- β-Si3N4, started as P63: DFT-PBE cell volume per atom 10.6 Å³ per atom; vs experiment: volume 10.39 Å³/atom (150 K, diffraction)